DFT results

Zn₂MnI₆ (P-31m) | r²SCAN+rVV10 | calculated density 5.394 g/cm^3 | avg. NN distance r_NN 2.848 Å | a 7.038 Å | c 6.797 Å | mean distance between the zinc site and the 6 closest atoms 2.843 Å
Sc2IrAg (Fm-3m) | r²SCAN | EPC constant λ 0.237 | mean free path of electrons at room temperature 11.71 nm
TiPd₆In (P4/mmm) | r²SCAN+SOC | near-Fermi-level density of states (DOS, window half-width ≈ 0.2 eV) 0.400 states/eV per atom
CaF2-type NiSi₂ | HISS | near-Fermi-level density of states (DOS, window half-width ≈ 0.2 eV) 0.222 states/eV per atom | mean Fermi velocity ⟨v_F⟩ 7.887 10⁵ m/s
GeSi₂ (I4₁/amd), (001) biaxial strain, ε = +1.6% | GFN1-xTB (tight binding) (remark: doubtful: the gap is so narrow that the bands may be crossed or inverted) | calculated minimum direct band gap 0.126 eV
BeAg2SnTe4 (I-42m) | LDA (remark: doubtful: it includes the strain energy of another functional's geometry) | enthalpy of formation -0.08 eV/atom
NbWTi₂C₄ (R3m) | r²SCAN (remark: without LO-TO splitting) | highest-frequency Γ mode without LO–TO splitting 707 1/cm
TiRh₄ (I4/m) | LDA | near-Fermi-level density of states (DOS, window half-width ≈ 0.2 eV) 0.772 states/eV per atom
AlPdGa (P-6m2) | WC | near-Fermi-level density of states (DOS, window half-width ≈ 0.2 eV) 0.359 states/eV per atom | mean Fermi velocity ⟨v_F⟩ 6.912 10⁵ m/s
MoOBr2I2 (C2/m), -0.75% biaxial strain in the (001) plane | r²SCAN+rVV10 | a 13.05 Å | lattice parameter b 3.718 Å | c 9.122 Å | calculated density 5.298 g/cm^3 | avg. NN distance r_NN 2.350 Å | min. I–1NN distance 2.716 Å
CoCu₂SiSe₄ (I-42m) | r²SCAN (remark: not the ground state) | enthalpy of formation -0.36 eV/atom
Cd₂ZnSe₂Te (I-4m2) | LDA | atomic volume 27.3 Å3/atom
3R-MoS2 (R3m) | GFN1-xTB (tight binding) (remark: doubtful: it relaxed to a cell whose proportions differ from the given one's by over 8%; without LO-TO splitting) | highest-frequency Γ mode without LO–TO splitting 403 1/cm; vs measured: MoS2 (P63/mmc): highest zone-centre phonon 470 cm⁻¹ (300 K, infrared reflectivity)
Cd3Mg2Se5 (R3m) | HSE06 | atomic volume 27.9 Å3/atom
PtPdNi₂Si₂ (P4mm) | MACE-MPA-0 (machine-learned potential) | bulk modulus 183 GPa
WRh (P4/mmm) | r²SCAN | near-Fermi-level density of states (DOS, window half-width ≈ 0.2 eV) 0.442 states/eV per atom | mean Fermi velocity ⟨v_F⟩ 7.917 10⁵ m/s | direction-averaged Drude plasma frequency 7.237 eV | intraband plasma frequency ω_p (E ∥ ab) 7.447 eV | free-carrier plasma energy in the c direction 6.800 eV | ρ_0λ averaged over transport directions 7.830 10⁻¹⁶ Ω m²